DFT results

HISS predicts that the aluminum boride AlB2 (P6/mmm) (uniaxial [0001] strain of -1%) has a mean density of states in a window of roughly ±0.2 eV centred on E_F of 0.099 states/eV per atom, an E_strained − E_unstrained of 1.361 meV/atom and a stress along the uniaxial loading direction (positive for tension) of -4.545 GPa.
LDA gives the scandium indium aluminum nitride Sc2InAlN4 (P3m1) a calculated direct gap E_g,dir of 1.832 eV.
optPBE-vdW predicts that Al2PAs (P-4m2) (+2.4% uniaxial strain along [001]) has a volume of 22.5 A^3/atom.
HISS+SOC gives PtAgCu intermetallic (I4mm) a mean density of states in a window of roughly ±0.2 eV centred on E_F of 0.261 states/eV per atom.
HSE06 predicts that the radium aluminum indium telluride RaAlInTe4 (I222) (uniaxial [100] strain of +1.2%) has a calculated bandgap of 2.04 eV.
PET-OMat-S (machine-learned potential) gives Nb3W5 intermetallic (Im-3m) a lowest zone-centre optic mode frequency (negative when imaginary) of 133.7 1/cm.
r2SCAN predicts that the cesium cadmium yttrium fluoride CsCdYF6 (P312) (fixed RbCdYF6 cell) has an average nearest-neighbor distance ⟨d_NN⟩ of 2.258 Å and an average nearest-neighbor distance at the 6-coordinate Cs site of 2.910 Å.
As measured, TaPd3 (I4/mmm) has a volume of 15.01 Å³/atom (diffraction). r2SCAN+rVV10 gives TaPd3 (P63/mmc) a volume of 15.1 A^3/atom.
r2SCAN predicts that wurtzite InSb (biaxial ε_∥ = -4.5%, (0001) plane) has an E_strained − E_unstrained of 46.89 meV/atom and a mean in-plane normal stress in the tension-positive convention of -4.999 GPa.
PBEsol predicts that the lithium iron fluoride LiFeF6 (R-3) has a volume of 11.9 A^3/atom.
PBEsol predicts that SrTeF6 (C2/m) has a lattice parameter a of 10.96 Å, a lattice parameter b of 6.339 Å, a lattice parameter c of 6.325 Å, a theoretical density of 3.048 g/cm^3, an average nearest-neighbor distance ⟨d_NN⟩ of 2.120 Å and a lattice angle β of the conventional cell of 125.3 °.
r2SCAN+D3(BJ) predicts that TiP2O6F2 (P-3m1) (+1.5% biaxial strain in the (0001) plane) has a lowest zone-centre optic mode frequency (negative when imaginary) of 31.75 1/cm.
HSE06 gives HfV4Mo3 intermetallic (P4/mmm) a calculated bandgap of 0.00 eV.
Measurements on CdZnSe2 (alloy, F-43m) find a band gap of 2.1 eV (experimental value quoted from Adachi's 2009 compilation). LDA gives CdZnSe2 (Pmc21) a calculated bandgap of 0.76 eV.
In the lab, unstrained AlCuS2 (I-42d) shows a volume of 18.38 Å³/atom (diffraction). PBEsol predicts that chalcopyrite AlCuS2 (uniaxial [001] strain of +3%) has a volume of 18.2 A^3/atom.
r2SCAN+SOC predicts that CdCuAgSiTe4 (I-4) (biaxial ε_∥ = +1%, (110) plane) has a volume of 30.1 A^3/atom.